1. Ti2Ru5GaB2 [P4/mbm]: DFT-r2SCAN plasma energy 3.60 eV, RMS Fermi velocity 3.43 ×10⁵ m/s, figure of merit ρ0λ 14.8 ×10⁻¹⁶ Ω m², lowest plasma frequency ωp 2.57 eV, maximum plasma frequency 5.06 eV, ρλ product along the best axis 8.69 ×10⁻¹⁶ Ω m²
2. In₃Ga₈Sn₃ [Immm]: DFT-r2SCAN plasma energy 6.17 eV, RMS Fermi velocity 9.13 ×10⁵ m/s, figure of merit ρ0λ 12.6 ×10⁻¹⁶ Ω m², lowest plasma frequency ωp 5.52 eV, maximum plasma frequency 6.91 eV, ρλ product along the best axis 10.5 ×10⁻¹⁶ Ω m²
3. SrRh₂GeAs [I4mm]: DFT-r2SCAN plasma energy 3.44 eV, RMS Fermi velocity 4.15 ×10⁵ m/s, figure of merit ρ0λ 18.3 ×10⁻¹⁶ Ω m², lowest plasma frequency ωp 3.25 eV, maximum plasma frequency 3.80 eV, ρλ product along the best axis 17.5 ×10⁻¹⁶ Ω m²
4. HfCr₂Pt₉ [P4/mmm]: DFT-r2SCAN plasma energy 4.10 eV, RMS Fermi velocity 3.16 ×10⁵ m/s, figure of merit ρ0λ 11.3 ×10⁻¹⁶ Ω m², lowest plasma frequency ωp 3.43 eV, maximum plasma frequency 4.39 eV, ρλ product along the best axis 9.73 ×10⁻¹⁶ Ω m²
5. fcc cobalt: DFT-r2SCAN plasma energy 8.00 eV, RMS Fermi velocity 6.55 ×10⁵ m/s, figure of merit ρ0λ 5.84 ×10⁻¹⁶ Ω m², transport spin polarization Pt 36 %; vs experiment: Co (P63/mmc): plasma energy 3.97 eV (Drude fit by eye to infrared optical constants), product of resistivity and mean free path 12.2 10⁻¹⁶ Ω m² (film, by Fuchs' model, Fuchs-Sondheimer fit of resistivity against thickness)
6. MgTaMn₄ [F4̄3m]: DFT-r2SCAN plasma energy 2.36 eV, RMS Fermi velocity 2.50 ×10⁵ m/s, figure of merit ρ0λ 23.5 ×10⁻¹⁶ Ω m²
7. Ta₅Cr₄Mn [P4/mmm]: DFT-r2SCAN plasma energy 5.04 eV, RMS Fermi velocity 4.70 ×10⁵ m/s, figure of merit ρ0λ 9.78 ×10⁻¹⁶ Ω m², lowest plasma frequency ωp 3.73 eV, maximum plasma frequency 5.58 eV, ρλ product along the best axis 7.73 ×10⁻¹⁶ Ω m²
8. TaMnAl [R3̄m]: DFT-r2SCAN plasma energy 1.67 eV, RMS Fermi velocity 1.71 ×10⁵ m/s, figure of merit ρ0λ 31.9 ×10⁻¹⁶ Ω m², lowest plasma frequency ωp 1.61 eV, maximum plasma frequency 1.71 eV, ρλ product along the best axis 31.3 ×10⁻¹⁶ Ω m²
9. Ti3MoC3 [Cmcm]: DFT-r2SCAN plasma energy 2.94 eV, RMS Fermi velocity 3.64 ×10⁵ m/s, figure of merit ρ0λ 21.9 ×10⁻¹⁶ Ω m², lowest plasma frequency ωp 2.64 eV, maximum plasma frequency 3.32 eV, ρλ product along the best axis 17.9 ×10⁻¹⁶ Ω m²
10. Ca₄MgAl₃ [Pbcm]: DFT-r2SCAN plasma energy 1.77 eV, RMS Fermi velocity 3.08 ×10⁵ m/s, figure of merit ρ0λ 54.4 ×10⁻¹⁶ Ω m², lowest plasma frequency ωp 0.82 eV, maximum plasma frequency 2.21 eV, ρλ product along the best axis 37.7 ×10⁻¹⁶ Ω m²
11. Y₂Pt₄Ga₃Al [P4̄m2]: DFT-r2SCAN plasma energy 4.19 eV, RMS Fermi velocity 4.51 ×10⁵ m/s, figure of merit ρ0λ 14.6 ×10⁻¹⁶ Ω m², lowest plasma frequency ωp 2.59 eV, maximum plasma frequency 4.80 eV, ρλ product along the best axis 11.3 ×10⁻¹⁶ Ω m²
12. Ba₂SnGe [Amm2]: DFT-r2SCAN plasma energy 1.73 eV, RMS Fermi velocity 4.10 ×10⁵ m/s, figure of merit ρ0λ 76.8 ×10⁻¹⁶ Ω m², lowest plasma frequency ωp 0.78 eV, maximum plasma frequency 2.33 eV, ρλ product along the best axis 46.4 ×10⁻¹⁶ Ω m²
13. LaPt4Au [F-43m]: DFT-r2SCAN plasma energy 4.98 eV, RMS Fermi velocity 5.96 ×10⁵ m/s, figure of merit ρ0λ 12.3 ×10⁻¹⁶ Ω m²
14. Y4Bi3As [Cmmm]: r²SCAN+rVV10 plasma energy 1.97 eV, RMS Fermi velocity 6.10 ×10⁵ m/s, figure of merit ρ0λ 79.9 ×10⁻¹⁶ Ω m², lowest plasma frequency ωp 1.85 eV, maximum plasma frequency 2.15 eV, ρλ product along the best axis 68.4 ×10⁻¹⁶ Ω m²
15. ZrCuInGa [Pmmm]: DFT-r2SCAN plasma energy 4.79 eV, RMS Fermi velocity 7.13 ×10⁵ m/s, figure of merit ρ0λ 16.3 ×10⁻¹⁶ Ω m², lowest plasma frequency ωp 3.95 eV, maximum plasma frequency 5.23 eV, ρλ product along the best axis 14.0 ×10⁻¹⁶ Ω m²
16. MnNi₁₂Zn₃ [P4/mmm]: DFT-r2SCAN plasma energy 4.47 eV, RMS Fermi velocity 3.47 ×10⁵ m/s, figure of merit ρ0λ 10.3 ×10⁻¹⁶ Ω m², lowest plasma frequency ωp 4.05 eV, maximum plasma frequency 4.66 eV, ρλ product along the best axis 9.38 ×10⁻¹⁶ Ω m²
17. Mg₁₆InAl₁₂ [I4̄3m]: DFT-r2SCAN plasma energy 4.34 eV, RMS Fermi velocity 6.98 ×10⁵ m/s, figure of merit ρ0λ 20.2 ×10⁻¹⁶ Ω m²
18. CaLa2Ga3 [P4/mmm]: DFT-r2SCAN plasma energy 3.82 eV, RMS Fermi velocity 4.23 ×10⁵ m/s, figure of merit ρ0λ 17.6 ×10⁻¹⁶ Ω m², lowest plasma frequency ωp 3.73 eV, maximum plasma frequency 3.86 eV, ρλ product along the best axis 17.2 ×10⁻¹⁶ Ω m²
19. Pd₆Zn₅As [Immm]: DFT-r2SCAN plasma energy 4.60 eV, RMS Fermi velocity 5.97 ×10⁵ m/s, figure of merit ρ0λ 14.6 ×10⁻¹⁶ Ω m², lowest plasma frequency ωp 3.32 eV, maximum plasma frequency 5.28 eV, ρλ product along the best axis 11.3 ×10⁻¹⁶ Ω m²
20. BaIr₂Ga₂ [I4/mmm]: DFT-r2SCAN plasma energy 2.58 eV, RMS Fermi velocity 5.07 ×10⁵ m/s, figure of merit ρ0λ 42.1 ×10⁻¹⁶ Ω m², lowest plasma frequency ωp 2.36 eV, maximum plasma frequency 2.69 eV, ρλ product along the best axis 41.4 ×10⁻¹⁶ Ω m²
21. Y₅ZrCu₄ [P4/mmm]: DFT-r2SCAN plasma energy 3.40 eV, RMS Fermi velocity 4.03 ×10⁵ m/s, figure of merit ρ0λ 17.9 ×10⁻¹⁶ Ω m², lowest plasma frequency ωp 2.65 eV, maximum plasma frequency 3.72 eV, ρλ product along the best axis 15.1 ×10⁻¹⁶ Ω m²
22. Mg₃Pt₂Si₂ [Pbcm]: DFT-r2SCAN plasma energy 3.06 eV, RMS Fermi velocity 5.04 ×10⁵ m/s, figure of merit ρ0λ 28.0 ×10⁻¹⁶ Ω m², lowest plasma frequency ωp 2.42 eV, maximum plasma frequency 3.89 eV, ρλ product along the best axis 18.2 ×10⁻¹⁶ Ω m²
23. Ag₃Au₂In₂ [C2/m]: DFT-r2SCAN plasma energy 7.36 eV, RMS Fermi velocity 12.2 ×10⁵ m/s, figure of merit ρ0λ 11.4 ×10⁻¹⁶ Ω m², lowest plasma frequency ωp 6.96 eV, maximum plasma frequency 7.75 eV, ρλ product along the best axis 10.4 ×10⁻¹⁶ Ω m²
24. BaMgAu2Sn [I-4m2]: DFT-r2SCAN plasma energy 4.07 eV, RMS Fermi velocity 6.36 ×10⁵ m/s, figure of merit ρ0λ 20.0 ×10⁻¹⁶ Ω m², lowest plasma frequency ωp 3.76 eV, maximum plasma frequency 4.22 eV, ρλ product along the best axis 17.9 ×10⁻¹⁶ Ω m²